Computed values

| Crystal | Space group | lab value | Method | Remark | Mean atomic volume [Å^3/atom] |
|---|---|---|---|---|---|
| intermetallic PtPd₈ | I4/mmm, No. 139 | - | PET-OMAD-S (machine-learned potential) | - | 15 |
| RuIr3Co2 | P-1 | - | SevenNet-0 (machine-learned potential) | not the ground state | 13 |
| intermetallic Zr₂TiPd₅ | I4/mmm, No. 139 | - | r2SCAN+D3(BJ) | - | 17 |
| magnesium cadmium zinc selenide MgCdZn₂Se₄ | Cm, No. 8 | - | GGA-PBEsol | - | 25 |
| GeSnSiC₃ | P1, No. 1 | - | r²SCAN | - | 13 |
| Ge₆SiC | Cm, No. 8 | - | r²SCAN | - | 19 |
| Cu₄TiSiSe₂Te₄ | Cm, No. 8 | - | MACE-MPA-0 (machine-learned potential) | - | 25 |
| Pb4SnSe2Te3 | Cm | - | PET-OMAD-S (machine-learned potential) | - | 31 |
| intermetallic Ni₂Al | Pnma, No. 62 | - | mBEEF | - | 11 |
| Al₄NP₂Sb | Pmm2, No. 25 | - | r²SCAN | - | 19 |
| lanthanum titanium nickel germanide LaTiNi₂Ge₂ | P3̄m1, No. 164 | - | GGA-PBEsol | - | 17 |
| ZrO2 | P4/nbm | ZrO2 (P21/c): volume = 11.72 Å³/atom (diffraction) | GGA-PBEsol | - | 11 |